DFT results

Q: What does r2SCAN give for the (001) facet of Sc2Mg2CuAgAu2 (P-4m2) (ScMg-terminated, with CuAu beneath)?
A: The work function φ is 3.37 eV.

Q: What does r2SCAN+rVV10 give for Ta2CTeS (P3m1)?
A: The calculated electronic band gap of a single layer is 0.00 eV.

Task: estimate the r2SCAN+rVV10 with HSE06 band edges result for a H interstitial defect (H_i) in Ba2SeS (R-3m) (growth conditions most conducive to defect formation).
Answer: defect formation energy at the valence band maximum (q = +1) -0.06 eV and defect formation energy at the valence band maximum (q = -1) 3.58 eV

Q: What does r2SCAN with HSE06 band edges give for In incorporated on the Zn sublattice (In_Zn) in ZnAlON (Pmc21) (host decomposition products as atomic reservoirs)?
A: The defect formation energy at the valence band maximum (q = +1) is -1.26 eV and the defect formation energy at the valence band maximum (q = 0) is 2.14 eV.

Q: What does r2SCAN give for the complex formed by an Al vacancy and an O vacancy (V_Al–V_O) in rhombohedral LaAlO3 (R-3c) (remark: the host may rearrange around v_Al–v_O(+2); the host may rearrange around v_Al–v_O(+1))?
A: The (+2/+1) CTL above the VBM is 0.30 eV.

Task: estimate the r2SCAN with HSE06 band edges result for Cl incorporated on the O sublattice (Cl_O) in stetindite (CeSiO4) (remark: further charges may be stable).
Answer: N_unpaired (q = +1) 0.00 and N_unpaired (q = 0) 1

Task: estimate the r2SCAN result for the (100) surface of Ba5ZrN4F2 (Amm2) (ending in BaF2 over Ba2N, from the bulk band edges) (remark: The ionisation energy lies outside the usual range, so it may be wrong).
Answer: IP 1.68 eV

Task: estimate the r2SCAN with HSE06 band edges result for an Ag antisite on the Cu site (Ag_Cu) in AgCuAl2S4 (I-42m) (growth conditions most conducive to defect formation).
Answer: defect formation energy at mid-gap 0.19 eV

Q: What does r2SCAN with HSE06 band edges give for Cl incorporated on the Se sublattice (Cl_Se) in Ag2PSe3 (P212121) (4a position (0.24, 0.2, 0.79), optimal growth conditions for forming this defect) (remark: further charges may be stable)?
A: The defect formation energy at mid-gap is 0.82 eV.

Q: What does HSE06 give for a configurationally random alloy of Al0.5Ga1.5O3 (R-3c)?
A: The calculated band gap is 5.23 eV.
As measured, Ga1.5Al0.5O3 (alloy, monoclinic beta, C2/m) has a band gap of 5.15 eV (film, XPS energy loss onset).

Q: What does r2SCAN give for a neutral Gd vacancy (V_Gd) in GdNbO4 (C2/c) (Gd-rich growth conditions)?
A: The formation energy without structural relaxation is 16.76 eV and the change in total magnetization is 6 Bohr magnetons.

Task: estimate the r2SCAN result for the complex formed by C incorporated on the Al sublattice and C incorporated on the Al sublattice (C_Al–C_Al) in α-Al2O3.
Answer: metastable (+2/+1) CTL above the VBM 3.49 eV, metastable (−1/−2) CTL above the VBM 4.32 eV and metastable (−2/−3) CTL above the VBM 5.20 eV

Task: estimate the r2SCAN+rVV10 with HSE06 band edges result for Re incorporated on the Mo sublattice (Re_Mo) in WMoSe4 (P-6m2).
Answer: (+1/0) CTL above the VBM 0.86 eV and (+1/0) CTL below the CBM 0.56 eV

Task: estimate the r2SCAN result for the (111) facet of PdGa (P213) (terminated by 3 Pd, with 3 Ga beneath).
Answer: work function φ 4.64 eV

Q: What does r2SCAN give for the (010) facet of W3MnB4 (Pmm2) (WMnB2-terminated, with W2B2 beneath)?
A: The work function φ is 4.61 eV.

Q: What does PBE0 give for a vacancy of Si next to interstitial O in β-Si3N4 (P63/m) (remark: the host may rearrange around v_Si–O_i(-5); v_Si–O_i(-5) may not be converged; v_Si–O_i can rearrange into a lower defect; v_Si can rearrange into a lower defect; the host may rearrange around O_i(-2))?
A: The binding energy of the complex (energy cost of separating the pair) for V_Si[−3] + O_i[−2] → (V_Si–O_i)[−5] is -1.02 eV.

Task: estimate the HSE06 result for the (100) facet of MgAgAs-type ErPtSb (ErSb-terminated, with Pt beneath, from the bulk band edges) (remark: 4f levels left out).
Answer: electron affinity 2.76 eV

Q: What does r2SCAN with HSE06 band edges give for an O vacancy (V_O) in double perovskite La2MgPtO6 (4e site at (0.34, 0.21, 0.04), most favorable growth conditions for the defect) (remark: further charges may be stable)?
A: The defect formation energy at the valence band maximum (q = +2) is 0.13 eV, the defect formation energy at the valence band maximum (q = +1) is 0.60 eV and the defect formation energy at the valence band maximum (q = 0) is 1.75 eV.

Task: estimate the r2SCAN+rVV10 with HSE06 band edges result for a native Sn interstitial (Sn_i) in BaSnS3 (Pnma) (growth conditions most conducive to defect formation) (remark: further charges may be stable).
Answer: defect formation energy at the valence band maximum (q = +4) -0.84 eV, defect formation energy at the valence band maximum (q = +3) -0.39 eV, defect formation energy at the valence band maximum (q = +2) -0.02 eV, defect formation energy at the valence band maximum (q = +1) 1.22 eV and defect formation energy at the valence band maximum (q = 0) 2.08 eV

Task: estimate the HSE06 result for a native Cl interstitial (Cl_i) in Tb2SiCl2 (P-3m1) (remark: 4f levels left out).
Answer: (0/−1) CTL above the VBM 0.03 eV and (0/−1) CTL below the CBM 0.16 eV

Task: estimate the HSE06 result for a H interstitial defect (H_i) in Lu3AlO6 (Cmc21).
Answer: (+1/−1) CTL above the VBM 3.45 eV and (+1/−1) CTL below the CBM 2.34 eV

Q: What does r2SCAN give for a neutral Cd vacancy (V_Cd) in MgCd4O5 (I-4) (Cd-rich growth conditions)?
A: The formation energy without structural relaxation is 6.16 eV and the change in total magnetization is 2 Bohr magnetons.

Task: estimate the r2SCAN+rVV10 with HSE06 band edges result for a H interstitial defect (H_i) in Sr3ScP3 (P21/c) (growth conditions most conducive to defect formation).
Answer: defect formation energy at the valence band maximum (q = +1) 0.04 eV and defect formation energy at the valence band maximum (q = -1) 2.68 eV

Q: What does r2SCAN give for the (110) surface of GeSiS4 (I-4) (ending in S over SiS2, from the bulk band edges)?
A: The electron affinity is 4.29 eV.